DFT results

| crystal | space group | case | theory | remark | result | measured |
|---|---|---|---|---|---|---|
| cadmium mercury sulfide CdHg4S5 | Cm, monoclinic | (010) slab, 8.3 Å film | DFT (PBEsol) | - | conduction band minimum below the vacuum level 4.77 eV | - |
| zirconium nickel germanide ZrNiGe | P63mc, hexagonal | (10-10) slab, 14.1 Å film | HSEsol | - | near-Fermi-level density of states (DOS, window half-width ≈ 0.2 eV) 0.217 states/eV per atom | - |
| NbSi3C4 | Pm | neutral F interstitial, 32-atom cell, from the pure elements | optB88-vdW | doubtful: it includes the strain energy of another functional's geometry | E_form -0.39 eV | - |
| Co2NiGa3 | P4/mmm | (110) surface, 5.9 Å film | r2SCAN+rVV10 | doubtful: it includes the strain energy of another functional's geometry | surface energy σ 1.96 J/m2 | - |
| LaFe2Si | R3m | - | PET-OMat-S (machine-learned potential) | - | lowest ω_opt(Γ) (< 0 if imaginary) 99.75 1/cm | - |
| CoNi3Cu4 | Cmm2 | neutral Cu vacancy (site 3 of 3), 32-atom cell | r2SCAN meta-GGA | doubtful | total magnetic moment per cell 14.14 Bohr magnetons | - |
| intermetallic Mg2CuAl | P4mm, tetragonal | Ca replacing Mg (next to 1 Al, 4 Cu and 8 Mg), 1 in 16 | AM05 | - | near-Fermi-level density of states (DOS, window half-width ≈ 0.4 eV) 0.354 states/eV per atom | - |
| cesium lithium antimonide Cs2LiSb | Cmcm, orthorhombic | - | mBJ | - | calculated band-gap energy 1.81 eV | - |
| lanthanum silver tin germanide LaAg2SnGe | I4mm, tetragonal | (100) slab, 6.6 Å film | DFT (PBEsol) | - | near-Fermi-level density of states (DOS, window half-width ≈ 0.2 eV) 0.549 states/eV per atom | - |
| AlB2-type MnB2 | P6/mmm, hexagonal | Zn replacing Mn, 1 in 8 | r2SCAN meta-GGA | - | substitution energy E_sub 2.93 eV | - |
| tin mercury selenide Sn5HgSe6 | C2/m, monoclinic | - | DFT (PBEsol) | - | near-Fermi-level density of states (DOS, window half-width ≈ 0.4 eV) 0.311 states/eV per atom | - |
| Al2 Se1 Te1 | P3m1, trigonal | Ge replacing Al (site 2 of 4), 1 in 16 | HSE06+D3(BJ) | doubtful: it includes the strain energy of another functional's geometry | substitution energy E_sub 1.91 eV | - |
| intermetallic Ti5TaIn4 (110) | P4/mmm, tetragonal | 8.3 Å film | r2SCAN meta-GGA | - | near-Fermi-level density of states (DOS, window half-width ≈ 0.2 eV) 1.315 states/eV per atom | - |
| K3RbLi4Te4 | I4mm | - | HSE06 hybrid DFT | - | calculated band-gap energy 3.22 eV | - |
| hcp Ba (10-10) | P63/mmc, hexagonal | 15.0 Å film | HSE03 | - | near-Fermi-level density of states (DOS, window half-width ≈ 0.2 eV) 1.540 states/eV per atom | - |
| intermetallic Ru4Ni (010) | Immm, orthorhombic | 7.4 Å film | r2SCAN meta-GGA | - | near-Fermi-level density of states (DOS, window half-width ≈ 0.2 eV) 1.309 states/eV per atom | - |
| Mo2 S1 Se1 Te2 | P1, triclinic | P replacing Se, 1 in 6 | r2SCAN+rVV10 | doubtful | total magnetic moment per cell 0.500 Bohr magnetons; largest local magnetic moment (spin contribution) 0.054 Bohr magnetons | - |
| Ge2 O8 Si1 Sn1 | P2/m, monoclinic | - | optB88-vdW | - | calculated maximum gap around the Fermi energy 1.993 eV; calculated electronic gap between occupied and empty levels 1.993 eV | - |
| PdAu | C2/m | neutral Au vacancy, 36-atom cell | DFT (PBEsol) | - | near-Fermi-level density of states (DOS, window half-width ≈ 0.4 eV) 1.036 states/eV per atom | - |
| Fe3 Nb3 O11 S1 | P1, triclinic | far pair | DFT (PBEsol) | not the ground state | calculated electronic gap between occupied and empty levels 0.000 eV | - |
| Co | - | (0001)-oriented film, about 15 Å thick, with Fe for the outermost Co | r2SCAN meta-GGA | - | work function φ 4.11 eV | - |
| calcium rhodium arsenide CaRh6As4 | P-6m2, hexagonal | Sn replacing As (9-fold site), 1 in 12 | r2SCAN+SOC | - | near-Fermi-level density of states (DOS, window half-width ≈ 0.4 eV) 0.469 states/eV per atom | - |
| intermetallic Cu7Al6 | R-3m, rhombohedral | - | PET-OMat-S (machine-learned potential) | - | lowest ω_opt(Γ) (< 0 if imaginary) 49.47 1/cm | - |
| intermetallic YCo5 | P6/mmm, hexagonal | - | DFT (PBEsol) | - | a-axis length 4.828 angstrom; cell length c 3.893 angstrom; density 8.104 g/cm^3; mean nearest-neighbour distance 2.460 angstrom; mean Co–neighbor distance (6 nearest neighbors) 2.398 angstrom | a = 4.914, c = 3.982 Å (diffraction), density = 7.69 g/cm³ (hexagonal) |